Simulation summary

MgS2 (Pa-3) / DFT-LDA / calculated E_g^dir 2.486 eV
scheelite-type WCaO4 / M06-SX / calculated E_g^dir 6.311 eV
hexagonal La2O3, +2% uniaxial strain along [1-100] / r2SCAN meta-GGA / calculated E_g^dir 4.365 eV [measured: La2O3 (C-form, Ia-3): optical gap 5.6 eV (film, onset of strong absorption, UV absorption edge)]
Li5H4F (R-3m) / LAK / calculated E_g^dir 4.590 eV
B1 AgCl, -1.6% uniaxial strain along [111] / HSE06 hybrid DFT (remark: doubtful: the pseudopotential, basis or grid may have caused an error) / calculated E_g^dir 4.076 eV [measured: unstrained AgCl (Fm-3m): smallest direct gap 5.15 eV (single crystal, direct transition at zone centre)]
Cd4MgSe5 (R3m), +1.2% biaxial strain in the (0001) plane / mTASK / calculated E_g^dir 2.454 eV
OsPSb (Pmn21), on the lattice of OsAsSb / B1WC / calculated E_g^dir 1.675 eV
ZrS3 (P21/m), +1.5% uniaxial strain along [010] / HSE06+D3(BJ) / calculated E_g^dir 2.098 eV / elastic strain energy 2.123 meV/atom / uniaxial stress (+ tensile, − compressive) 2.248 GPa [measured: unstrained ZrS3 (ZrSe3 type, P21/m): smallest direct gap 2.57 eV (single crystal, E perpendicular to b, optical absorption)]
AlB2N3 (Imm2) / WC / calculated E_g^dir 3.249 eV
AuSr2LiO4 (P4/mmm) / HSE06 hybrid DFT / calculated E_g^dir 3.089 eV / hole eff. mass (directional harmonic avg.) 1.323 m0 / Voigt–Reuss–Hill shear modulus 47.31 GPa / isotropic Young's modulus in the Voigt–Reuss–Hill (VRH) scheme 121.9 GPa / c11 249.1 GPa / c12 47.05 GPa
GaBr2I (C2/m) / B3LYP / calculated E_g^dir 4.160 eV
In4P2AsSb (P3m1), at 4 GPa / HSE12s / calculated E_g^dir 0.184 eV
BiPO4 (Cmcm), at 6 GPa / HSE06 hybrid DFT / calculated E_g^dir 5.565 eV
cubic Na3Sb (Fm-3m), +1% uniaxial strain along [001] / GGA-PBEsol / calculated E_g^dir 0.501 eV [measured: unstrained Na3Sb (α, P63/mmc): band gap 1.1 eV]
AlBi3S6 (R3m), on the lattice of Bi3AlSe6 / HSE06+D3(BJ) / calculated E_g^dir 1.698 eV
TiZr2S6 (C2/m) / r2SCAN meta-GGA / calculated E_g^dir 0.768 eV
Ruddlesden-Popper SnBa2O4, +4.5% uniaxial strain along [100] / r2SCAN meta-GGA / calculated E_g^dir 3.630 eV
HInS2 (R3m) / AM05 / calculated E_g^dir 2.126 eV
normal spinel Al2MgO4, -1% biaxial strain in the (110) plane / DSH / calculated E_g^dir 9.128 eV
Na2PH (I4mm), on the lattice of Na2AsH / r2SCAN meta-GGA / calculated E_g^dir 1.743 eV
GaScN2 (P2/m), -1.2% biaxial strain in the (100) plane / DFT-LDA / calculated E_g^dir 1.198 eV
BeTe (P42/mnm) / PBEsol+D3 / calculated E_g^dir 2.872 eV [measured: BeTe (zinc blende, F-43m): smallest direct gap 4.1 eV (300 K, optical reflection)]
KLaSe2 (P-3m1) / B3LYP / calculated E_g^dir 3.928 eV
ZrSrN2 (P4/nmm), on the lattice of SrTiN2 / evGW0@r²SCAN / calculated E_g^dir 2.135 eV
AgCsH4N2 (Pm) / HSE06 hybrid DFT / calculated E_g^dir 2.919 eV
Li2CdSnS3Se (Cm) / GGA-PBEsol / calculated E_g^dir 1.554 eV
Zn6MgS7 (R3m) / r²SCANh / calculated E_g^dir 3.423 eV
SrBa2SeO6 (R-3), on the lattice of Ba2SrTeO6 / r²SCANh / calculated E_g^dir 3.616 eV
CdZn3Se4 (Amm2) / HSE06 hybrid DFT / calculated E_g^dir 2.074 eV [measured: CdZn3Se4 (alloy, F-43m): band gap 2.46 eV (film, 15 K, photoluminescence)]
rhombohedral ZrPbO3 (R3m) / HSE12s / calculated E_g^dir 4.327 eV
CaSeO4 (Pmn21) / r2SCAN meta-GGA / calculated E_g^dir 5.025 eV
KAg2Cl3 (Immm) / GGA-PBEsol / calculated E_g^dir 2.079 eV